DFT results

orthorhombic BeIrSbS2 (No. 29)
functional: r2SCAN+rVV10
bulk modulus: 130 GPa

tetragonal LiCrN2 (No. 122), (101)-oriented surface
functional: r²SCAN
surface energy σ: 1.24 J m-2

orthorhombic Cs2PbO3 (No. 63)
functional: HSE06+D3
theoretical lowest direct bandgap: 3.09 eV
density ρ: 6.68 g cm⁻³
energy above the convex hull of competing phases: -67 meV per atom

SnBi2Sb2 (P-3m1)
functional: r²SCAN
formation energy per atom: 0.04 eV atom⁻¹

NaHg (Pm-3m)
functional: r2SCAN+rVV10
lowest of the three principal plasma energies: 7.44 eV
median-to-maximum ratio of the plasma frequencies along the three principal axes: 1
solar absorptance of a flat surface: 14 %
luminous transmittance in daylight (10 nm film): 81 %

orthorhombic ordered Ga0.25Al0.75As (No. 31)
functional: HSE06
theoretical lowest direct bandgap: 2.17 eV
theoretical band gap with SOC: 1.91 eV
density ρ: 4.07 g cm⁻³
energy above the convex hull of competing phases: 9 meV per atom
experiment: Ga0.25Al0.75As (alloy, F-43m): smallest direct gap 2.42 eV (300 K, Schottky barrier photoresponse), band gap 2.0 eV (300 K, indirect, Schottky barrier photoresponse)

monoclinic V3W6Mo2 (No. 12), (60-1)-oriented surface
functional: r²SCAN
electron work function: 4.58 eV

AgVO3 (R3c)
functional: r²SCAN
atomic volume: 11.2 Å^3/atom
experiment: AgVO3 (C2/c): volume 14.08 Å³/atom (diffraction)

tetragonal boron monosulfide (BS) (No. 87)
functional: r²SCAN
total (electronic + ionic) dielectric constant: 6.7

cubic DyGa2Sn14 (No. 216)
functional: r²SCAN
atomic volume: 33.2 Å^3/atom

BaSrHgGe (F-43m), temperature: 300
functional: r²SCAN
maximum directional lattice thermal conductivity at 300 K from the Boltzmann transport equation with r2SCAN: 0.66 W/m-K
isotopically pure average lattice thermal conductivity at 300 K (r2SCAN, BTE): 0.66 W/m-K
four-phonon contribution to the total scattering rate of heat-carrying phonons at 300 K (BTE, r2SCAN): 11.6 %
cutoff MFP giving half of the total lattice thermal conductivity at 300 K by the BTE with the r2SCAN meta-GGA: 5.2 nm
κ_lat along the a axis at 300 K from the phonon Boltzmann equation in r2SCAN: 0.66 W/m-K
lattice thermal conductivity along the b axis at 300 K (BTE, r2SCAN): 0.66 W/m-K

ThFe2P2 (P3221)
functional: r²SCAN
largest atom-resolved magnetic moment: 1.13 Bohr magnetons
saturation magnetic polarisation J_s: 0.00 T
energy gain of the FM state over the most stable alternative spin configuration: -14 meV per magnetic atom

hexagonal Ir2InSb (No. 187), (10-10)-oriented surface
functional: r²SCAN
surface energy σ: 1.22 J m-2

rhombohedral ordered GeTe0.25Se0.75 (No. 160)
functional: HSE06
theoretical E_gap: 0.36 eV

orthorhombic Tl5SrTiVS8 (No. 18), (001)-oriented surface
functional: r2SCAN+rVV10
valence band maximum below the vacuum level: 6.23 eV

LaTi(BO3)2 (P21/m)
functional: r2SCAN+U
shear modulus G: 28 GPa
elastic modulus (E): 79 GPa

HfCuSi (Pnma), (101) surface
functional: r²SCAN
electron work function: 4.58 eV

rhombohedral Cu3VTeS3 (No. 160)
functional: r2SCAN+rVV10
density ρ: 4.75 g cm⁻³
energy above the convex hull of competing phases: 4 meV per atom
cohesive energy: 4.23 eV atom⁻¹

rhombohedral Bi2Sb2Te3 (No. 166)
functional: r2SCAN+rVV10
density ρ: 7.42 g cm⁻³
cohesive energy: 2.70 eV atom⁻¹
density of states at the Fermi level: 0.035 per eV per atom

Ti3Ta4W12Ru4Os4Sn3 (Amm2)
functional: HSE06
theoretical E_gap: 0.00 eV

rhombohedral Y2AgInTe4 (No. 160)
functional: r2SCAN+rVV10
net magnetic moment μ: 0.00 μ_B/atom

orthorhombic iron ditelluride, (101)-oriented surface, non-spin-polarized
functional: r²SCAN
valence band maximum below the vacuum level: 4.68 eV

ReTcB4 (Pmmn), (100) surface
functional: r²SCAN
electron work function: 4.74 eV

tetragonal RbTlIn2Se4 (No. 97)
functional: r2SCAN+rVV10
density ρ: 6.04 g cm⁻³
energy above the convex hull of competing phases: 3 meV per atom
cohesive energy: 3.30 eV atom⁻¹